Formula; Symmetry; System; Method; Remark; Result; experiment
ordered Ca2SiSe3.5S0.5; Pm; -; r2SCAN+D3(BJ); doubtful: it includes the strain energy of another functional's geometry; formation energy -1.58 eV/atom; -
GeSbTe3; P2_1/m; -; SCAN+rVV10; doubtful; density of states within about 0.2 eV of the Fermi level 0.558 states/eV per atom; -
Na2SnBr4; Cmmm; -; rev-vdW-DF2; doubtful; hole mass (harmonic mean over directions) 1.340 m_e; -
yttrium nickel cadmium silicide (YNiCdSi2); I-4m2; -; DFT-r2SCAN; -; formation energy -0.47 eV/atom; -
barium tantalum oxide (Ba2Ta2O7); Imma; under +3.6% shear between [001] and [010]; evGW0@r2SCAN; -; theoretical smallest direct gap 5.066 eV; -
Co4Ni3Pt3Cu2; I4/mmm; -; DFT-PBEsol; -; "density of states within about 0.4 eV of the Fermi level 1.002 states/eV per atom; spin polarisation near the Fermi level -52.02 %; shear modulus (Hill average) 99.97 GPa; Young's modulus (Hill average) 262.1 GPa; highest zone-centre vibration of the computed cell 269.8 cm⁻¹; largest spin moment on one atom 1.800 μB"; -
silver cadmium aluminum sulfide (AgCd2AlS4); I-42m; -; WC; -; electron effective mass 0.17 m_e; -
Zr2NiSi2; P4/mbm; -; DFT (LDA); -; density of states within about 0.2 eV of the Fermi level 0.477 states/eV per atom; -
zirconium nickel germanide (ZrNiGe); P4/nmm; -; DFT-PBEsol; -; formation energy -0.83 eV/atom; -
lithium samarium sulfide (LiSmS2); R-3m; -; DFT-r2SCAN; -; volume 21.5 Å³/atom; -
Ta-Nb compound Ta3Nb4; I4/mmm; biaxially strained by -1.6% in the (001) plane; DFT-PBEsol; -; theoretical band gap 0.00 eV; -
Mg-Rh-Pd-Au compound Mg4RhPd2Au; R-3m; -; PET-MAD-S 1.6 (machine-learned potential); without LO-TO splitting; highest zone-center phonon 297 cm-1; -
BiAg2NaBr3Cl3; P1; -; CAM-B3LYP; doubtful: the k-points may have missed a band edge, or a crossing of bands; theoretical band gap 6.45 eV; -
hawleyite (CdS); -; biaxially strained by +1% in the (110) plane; Stillinger-Weber (force field); -; volume 25.2 Å³/atom; unstrained CdS (F-43m): volume 24.81 Å³/atom (diffraction)
NaYSSe; R3m; -; HISS; -; volume 24.1 Å³/atom; -
RbNaCdTe2; I-4m2; -; DFT-PBEsol; -; lowest optical phonon at the zone centre (negative if imaginary) 45.61 cm⁻¹; -
Zn2Pt4ScYSr2; C222; -; r2SCAN+rVV10; -; volume 21.7 Å³/atom; -
hafnium indium carbide (Hf2InC); R3m; -; TM; -; volume 17.3 Å³/atom; -
MgYPt2; Fm-3m; -; PET-MAD-S 1.6 (machine-learned potential); -; formation energy -1.07 eV/atom; -
GeSi4; R-3m; -; PET-OMat-S (machine-learned potential); -; "mean lattice thermal conductivity at 300 K 61.06 W/(m K); lattice thermal conductivity across the c axis at 300 K 70.79 W/(m K); lattice thermal conductivity along the c axis at 300 K 41.58 W/(m K); mean lattice thermal conductivity at 300 K with a single isotope of each element 69.08 W/(m K)"; Si0.8Ge0.2 (alloy, Fd-3m): thermal conductivity 9 W/(m K) (298 K, bulk alloy, approximate)
hafnium niobium tantalum germanide (HfNbTa2Ge2); Cmcm; -; optB88-vdW; -; formation energy -0.38 eV/atom; -
4H-GaSe; -; uniaxial [1-100] strain of +2%; DFT (LDA); -; theoretical smallest direct gap 0.610 eV; GaSe (P63mc): band gap 2.3 eV (film, 3 layers, 77 K, scanning tunnelling spectroscopy)
Mo2O3; R-3c; -; DFT (LDA); -; density of states within about 0.4 eV of the Fermi level 0.177 states/eV per atom; -
AlGa2PSb2; P3m1; -; PET-OMat-S (machine-learned potential); -; volume 27.0 Å³/atom; -
Sn2PbSi; I-42d; -; SevenNet-l3i5 (machine-learned potential); -; volume 33.6 Å³/atom; -
zirconium telluride (ZrTe); P4/nmm; biaxially strained by -1.2% in the (001) plane; HSE06+D3(BJ); -; volume 22.3 Å³/atom; unstrained ZrTe (P-6m2): volume 23.63 Å³/atom (diffraction)
lanthanum aluminum tantalum oxide (LaAlTa2O8); Cmmm; -; mBEEF; -; hole mass (harmonic mean over directions) 2.980 m_e; -
calcium molybdenum oxide (Ca3MoO6); C2/m; -; DFT-HSE06; -; formation energy -2.72 eV/atom; -
L12 Pt3Hf; -; biaxially strained by -2.25% in the (001) plane; DFT (LDA); without LO-TO splitting; highest zone-center phonon 189 cm-1; -
Y3AgAl3Si2; P-62m; -; DFT-r2SCAN; -; volume 19.9 Å³/atom; -
ordered Ga0.5Al0.5BSb2; Pmm2; biaxially strained by +3% in the (001) plane; DFT-r2SCAN; -; "energy relative to the unstrained cell 16.24 meV/atom; mean in-plane stress, positive in tension 3.539 GPa"; -
ordered Ba0.5Ca0.5AgTeF; P4mm; under an applied pressure of 1 GPa; DFT-PBEsol; -; volume 21.6 Å³/atom; -